DFT results

| formula | symmetry | system | functional | remark | result | measured |
|---|---|---|---|---|---|---|
| Fe2Rh | Fd-3m | - | PBEsol | - | formation energy per atom 0.04 eV/atom | - |
| ordered Mg1.5Zn0.5Si | Pn-3m | - | HSE06 | - | formation energy per atom -0.09 eV/atom | - |
| ordered Sc2Se2.5S0.5 | Pm | - | vdW-DF2 | - | reciprocal of the direction-averaged inverse hole effective mass 0.464 m_0; mixing energy relative to Sc2Se3 and Sc2S3 in the P21/m structure -0.229 meV/atom | - |
| ZrPt3B | Pm-3m | - | PBEsol | - | formation energy per atom -0.45 eV/atom | - |
| Ti3InN | Pmmm | - | PBEsol | - | speed of sound (longitudinal, polycrystalline) 5.938 km s⁻¹; polycrystalline transverse sound velocity 3.108 km s⁻¹; elastic Debye temperature θD 422.6 K | - |
| Al2TeS | C2/m | - | r2SCAN+D3(BJ)-ATM | - | volume 26.8 Å³/atom | - |
| Be2Cd3S3Se2 | R3m | - | r2SCAN+D4 | - | calculated VBM–CBM gap 1.22 eV | - |
| InAl3PAs3 | Pmm2 | -3% uniaxial strain along [010], other dimensions held | PBEsol | - | calculated VBM–CBM gap 0.93 eV | - |
| B2 CoFe | Pm-3m | -3% biaxial strain in the (111) plane, other dimensions held | r2SCAN | - | average nearest-neighbour interatomic distance 2.392 angstrom; smallest first-neighbour distance of iron 2.392 angstrom; maximum first-shell Fe–neighbour separation r_max 2.458 angstrom | - |
| HfS2 (hafnium(IV) sulfide) | Fd-3m | - | r2SCAN | without LO-TO splitting | highest optical phonon frequency at Γ 335 1/cm | HfS2 (P-3m1): highest zone-centre phonon = 336 cm⁻¹ (single crystal, Raman scattering) |
| L21 Co2MnSb | - | - | r2SCAN | - | crystal density 9.180 g/cm^3; average nearest-neighbour interatomic distance 2.587 angstrom; lattice parameter a 5.973 angstrom; mean distance between the antimony site and the 8 closest atoms 2.587 angstrom | - |
| Na2Li2BaP2 | R-3m | - | HSE06 | - | bulk modulus B 36 GPa | - |
| ScRhAu2 | P4/mmm | - | SCAN | - | formation energy per atom -0.83 eV/atom | - |
| ordered Ba0.5Sr0.25Ca0.25 | P4mm | - | optB88-vdW | - | lowest zone-center optical phonon frequency (negative if imaginary) 58.56 1/cm | - |
| ordered LaAg3Al0.5Ga1.5 | P-6m2 | on the lattice of Sr2Ag6AlGa3 | HSE06 | - | density of states within about 0.4 eV of the Fermi energy 0.477 states/eV per atom | - |
| zinc-blende ZnS | - | -3% uniaxial strain along [001] | PBEsol | - | volume 19.0 Å³/atom | unstrained ZnS (F-43m): volume = 19.09 Å³/atom (diffraction) |
| Rb2TiF4Cl2 | C2/m | - | HSE06+BSE | - | exciton binding energy (lowest direct state) 2.615 eV; spectral position of the lowest-energy bright exciton 2.843 eV | - |
| BeZnGe2As4 | I-4 | - | HSE06 | - | volume 21.2 Å³/atom | - |
| SiC | C2/m | -2.4% uniaxial strain along [100] | r2SCAN | - | volume 10.6 Å³/atom | unstrained SiC (24-layer polytype, R3m): volume = 10.37 Å³/atom (diffraction) |
| LiCo2GaSe4 | I-42m | - | SCAN+rVV10 | - | largest local spin magnetic moment μ_spin 2.409 μB | - |
| MgTiRhTl | F-43m | - | WC | - | CBM effective mass 1.26 m_0 | - |
| SrGeF6 (strontium hexafluorogermanate) | Fm-3m | +2.4% biaxial strain in the (111) plane | PBEsol | without LO-TO splitting | highest optical phonon frequency at Γ 628 1/cm | - |
| Pb2CdSnTe4 | R3m | - | vdW-DF-C09 | doubtful: it includes the strain energy of another functional's geometry | formation energy per atom -0.34 eV/atom | - |
| NiIn2 | Fm-3m | - | PBEsol | - | electron-phonon resistivity at 300 K 4.7 μΩ cm | - |
| Ir3Au | R-3m | - | AM05 | - | calculated VBM–CBM gap 0.00 eV | - |
| YCo3NiSn | P2/m | - | r2SCAN | - | density of states within about 0.4 eV of the Fermi energy 0.726 states/eV per atom; spin polarisation in the vicinity of the Fermi level -32.13 %; ω_max(Γ) of the simulation cell 294.2 1/cm; largest local spin magnetic moment μ_spin 1.900 μB; mixing energy relative to YNi4Sn and YCo4Sn in the Cmmm structure 28.69 meV/atom | - |
| MnNi7 | Fm-3m | -0.75% biaxial strain in the (001) plane | MEAM (force field) | without LO-TO splitting | highest optical phonon frequency at Γ 333 1/cm | - |
| Sc6Al2NO | Fm-3m | - | HSE06 | - | VRH Poisson's ratio 0.189; speed of sound (longitudinal, polycrystalline) 8.131 km s⁻¹; polycrystalline transverse sound velocity 5.036 km s⁻¹; elastic Debye temperature θD 645.1 K | - |
| Cs2SiH6 | Fm-3m | - | r2SCAN | - | static dielectric constant κ 5.9 | - |
| ordered Cd0.75Hg0.25S | P-43m | - | HSE06 | - | lattice parameter a 5.895 angstrom; crystal density 5.399 g/cm^3; average nearest-neighbour interatomic distance 2.550 angstrom; average distance d_avg from Cd to the 4 nearest atoms 2.548 angstrom | - |
| Na2H2I3Br | Fmm2 | - | MS1 | - | formation energy per atom -0.73 eV/atom | - |
| Hf8AlPb3 | P422 | - | HSE06 | - | volume 22.6 Å³/atom | - |